Calculated properties

Q: What does r2SCAN+rVV10 give for PtCoBr6 in C2/m (spins antiparallel between neighbouring (110) planes)?
A: The largest atomic spin magnetic moment is 2.566 μB and the E − E(FM start) is -3.09 meV per Co atom.

Task: estimate the PBEsol result for La3NiN3 in P4/mmm.
Answer: B_0 129 GPa

Q: What does PBEsol give for NaLi2CrO4 in I-42m?
A: The average volume per atom is 11.1 A^3/atom.

Q: What does PBEsol+SOC give for Al4Mn in I4/m?
A: The net magnetic moment μ is 0.26 Bohr magnetons per atom.

Task: estimate the r2SCAN result for Rh2NbZr2 in Immm (keeping the Zr2NbCo2 lattice).
Answer: B_0 264 GPa

Q: What does PET-OMat-S (machine-learned potential) give for Ni3CoHf4Ge4 in I-42m?
A: The Hill shear modulus is 77.84 GPa, the Young's modulus E in the Hill approximation is 198.8 GPa, the C11 is 273.7 GPa, the C12 is 29.57 GPa, the C13 is 123.4 GPa and the C33 is 257.3 GPa.

Task: estimate the GW (G0W0 from r2SCAN) result for Ge2SeTe in Cm (-1.5% biaxial strain parallel to (001)).
Answer: theoretical direct gap E_g,dir 0.844 eV

Q: What does r2SCAN+rVV10 give for Ta2WSe6 in P-6m2?
A: The average volume per atom is 22.4 A^3/atom.

Task: estimate the PBEsol result for rhombohedral AlLaO3 (shear strain of +1.5% between the [0001] and [11-20] directions).
Answer: m_h* (harmonic average over directions) 1.521 m_e, median optical transition energy 8.836 eV, strain energy 0.843 meV/atom and shearing stress 1.742 GPa

Task: estimate the HSE06+D3 result for C20H8O2 in P21/c.
Answer: theoretical E_g 2.52 eV

Task: estimate the MACE-MPA-0 (machine-learned potential) result for Ni2Mo3Nb3 in P4mm.
Answer: B_0 193 GPa

Q: What does PET-OMAD-S (machine-learned potential) give for SnAu2Sb in Fd-3m?
A: The ΔE_f is -0.04 eV/atom.

Task: estimate the WC result for Zr2SiC in P63/mmc.
Answer: average DOS within approximately ±0.2 eV of the Fermi level 0.364 states/eV per atom

Q: What does HLE17 give for Pd3Si4 in R-3m (-1.2% biaxial strain parallel to (0001))?
A: The average DOS within approximately ±0.2 eV of the Fermi level is 0.389 states/eV per atom.

Q: What does MACE-MPA-0 (machine-learned potential) give for Ti4Zr2GeAs2 in Amm2?
A: The average volume per atom is 17.6 A^3/atom.

Q: What does PBEsol+DMFT give for PtCoMnMg in P42/mmc?
A: The maximum long-time d-shell magnetic moment in the paramagnetic phase is 3.566 μB and the largest instantaneous d-shell moment m_inst is 3.715 μB.

Task: estimate the r2SCAN result for Ta2V in I4/mmm.
Answer: B_0 197 GPa

Task: estimate the r2SCAN result for a free-standing 2D crystal of VF3.
Answer: net magnetic moment μ 0.50 Bohr magnetons per atom

Task: estimate the HSE06 result for Sn3Zn4SiP8 in C2 (+2.4% biaxial strain parallel to (001)).
Answer: d_max from Sn to its first coordination shell 2.569 Å and lattice strain perpendicular to the (001) planes -1.232 %

Task: estimate the r2SCAN result for CdGeTeO6 in P-31m.
Answer: average volume per atom 12.7 A^3/atom

Task: estimate the LDA result for Zn2TlRbP2 in P-3m1.
Answer: theoretical E_g 0.37 eV

Q: What does rev-vdW-DF2 give for WNbSe5 in P21/m?
A: The ΔE_f is -0.57 eV/atom.

Task: estimate the LDA result for C12H16Cl2CuN4O8 in P-1.
Answer: largest atomic spin magnetic moment 0.000 μB

Task: estimate the PBEsol result for BiMgKI6 in P312 (+1.5% biaxial strain parallel to (0001)).
Answer: strain energy 1.489 meV/atom and mean in-plane stress σ_∥ (positive = tensile) 0.380 GPa

Q: What does r2SCAN give for RhCo4Ga5 in P4/mmm (remark: doubtful; without LO-TO splitting)?
A: The ω_max(Γ) is 260 cm^-1.

Q: What does rSCAN give for SnPbO3 in P4/mbm?
A: The average volume per atom is 13.3 A^3/atom.
In experiments on SnPbO3 (Fd-3m), the volume is 15.39 Å³/atom (diffraction).

Task: estimate the r2SCAN result for Cu8IrCoNb2 in P-4m2 (keeping the Nb2CoIrNi8 lattice).
Answer: mean nearest-neighbour distance 2.446 Å and ⟨d_NN⟩ (Cu site, 6-fold coordination) 2.330 Å

Q: What does PET-OMat-S (machine-learned potential) give for Fe3W2Sb in P63/mmc?
A: The ΔE_f is 0.19 eV/atom.

Task: estimate the HSE12s result for MoMgF6 in P-31c (+1.6% (0001) biaxial strain, out-of-plane dimension fixed).
Answer: net magnetic moment μ 0.25 Bohr magnetons per atom

Q: What does r2SCAN give for Al2Pd4Mg3 in P-3m1?
A: The ΔE_f is -0.73 eV/atom.

Q: What does r2SCAN give for ZrHf3O2 in C2/m?
A: The average DOS within approximately ±0.4 eV of the Fermi level is 0.352 states/eV per atom.

Task: estimate the r2SCAN result for GaCu2AgTe4 in Pmm2.
Answer: average volume per atom 27.5 A^3/atom